KFe4Sb12 (Im-3): theory against experiment

### Lattice constant a
| source | value | notes |
|---|---|---|
| DFT-PBE | 9.231 Å | calculated |
| lab | 9.199 Å | filled skutterudite |

### Bulk modulus
| source | value | notes |
|---|---|---|
| DFT-r2SCAN | 67 GPa | calculated |
| lab | 77 GPa | filled skutterudite, 300 K, high-pressure synchrotron powder XRD |